rhombohedral MgCd3S2Se2 (R3m) by HSE06 hybrid DFT -> mean atomic volume 26.5 Å³/atom
tetragonal In2GaAsSb2 (P-4m2), at 4 GPa by DFT-LDA -> mean atomic volume 27.8 Å³/atom
rhombohedral EuSnSeTe (R-3m) by GGA-PBEsol -> mean atomic volume 29.6 Å³/atom
rhombohedral BaTiO3, +1.5% uniaxial strain along [11-20] by vdW-DF3-opt2 -> mean atomic volume 13.1 Å³/atom; vs experiment: unstrained BaTiO3 (R3m): volume = 12.85 Å³/atom (diffraction)
monoclinic NbPtPd4 (P2/m) by rev-vdW-DF2 -> mean atomic volume 15.4 Å³/atom
monoclinic Al2Si2O7 (C2/m) by GGA-PBEsol -> mean atomic volume 9.8 Å³/atom
tetragonal ScPt8 (I4/mmm) by SevenNet-0 (machine-learned potential) -> mean atomic volume 15.9 Å³/atom
Nb3Pb (Cmcm) by GGA-PBEsol -> mean atomic volume 18.9 Å³/atom; vs experiment: Nb3Pb (Pm-3n): volume = 18.96 Å³/atom (diffraction)
trigonal ZrNbCSi (P-3m1) by SG4 -> mean atomic volume 14.6 Å³/atom
monoclinic TiV (P2_1/m) by PET-OMat-S (machine-learned potential) -> mean atomic volume 15.3 Å³/atom
tetragonal HfTi2Au (P4/mmm) by GGA-PBEsol -> mean atomic volume 17.7 Å³/atom
tetragonal Li7O2Cl3 (I4/mmm), at 1.5 GPa by PET-OMat-S (machine-learned potential) -> mean atomic volume 12.4 Å³/atom
cubic Cu3GeN (Pm-3m) by GGA-PBEsol -> mean atomic volume 12.2 Å³/atom
CsRb3K2As2 (P3m1), at 1 GPa by GGA-PBEsol -> mean atomic volume 37.7 Å³/atom
hexagonal AgCuGa (P-6m2) by r2SCAN meta-GGA -> mean atomic volume 14.8 Å³/atom
Mg2PtCu (Fm-3m) by PET-MAD-S 1.6 (machine-learned potential) -> mean atomic volume 15.3 Å³/atom